Calculated properties

| crystal | symmetry | system | theory | cell volume per atom [Å^3/atom] | measured |
|---|---|---|---|---|---|
| L21 SnFe₂Ti | - | - | PET-OMat-S (machine-learned potential) | 13.8 | volume 14.01 Å³/atom (diffraction) |
| Pt₃Pd₃Ta₂Mg₄ | P4/mmm | - | r²SCAN+rVV10 | 15.6 | - |
| Ni₇W | I4/mmm | - | PBEsol | 11.0 | - |
| ordered Ru₂Si₀.₅Ge₀.₅ | Pmc2₁ | - | MACE-MPA-0 (machine-learned potential) | 13.6 | - |
| Ni₇Mn | Cmmm | - | PBEsol | 10.6 | - |
| ordered HfSi₀.₅Ge₀.₅ | Fm3̄m | pressure: 12 GPa | PET-MAD-S 1.6 (machine-learned potential) | 16.3 | - |
| GaNi₆Mn | P4/mmm | - | PBEsol | 10.9 | - |
| Ti₂ZrMoO₈ | P422 | pressure: 4.5 GPa | PBEsol | 9.8 | - |
| Co8InSiAl6 | Fmmm | - | PBEsol | 11.6 | - |
| Ni₂Sc₇Te₂ | Imm2 | under uniaxial strain of +1.5% in the [100] direction | r2SCAN | 21.7 | - |
| MnRh7 | Fm-3m | - | r2SCAN | 13.7 | - |
| CdGePAs | C2 | - | PET-OMAD-S (machine-learned potential) | 23.5 | - |